First-principles data

Formula & Space group & Case & Method & Remark & Calculated band gap [eV] & measured \\
\hline
3R-MoSSe & - & two-dimensional (2D) nanosheet, 4L & PW91 & doubtful: so small a gap may close between the k-points & 0.03 & MoSSe (Janus 1H monolayer, P3m1): optical gap = 1.75 eV (monolayer, 77 K, photoluminescence) \\
Zn2STe(11-20) slab & P3m1 & 6.1 Å slab & HSE06@PBE & - & 2.96 & bulk ZnS0.5Te0.5 (alloy): band gap = 2.36 eV \\
Sb2Se3 & Pnma & sheet, 4 layers & r2SCAN+D3(BJ)-ATM & - & 0.97 & bulk Sb2Se3 (Pnma): band gap = 1.2 eV (300 K) \\
Ga4Sb2AsP & P-42m & - & DFT (LDA) & doubtful: the gap is so narrow that the bands may be crossed or inverted & 0.03 & - \\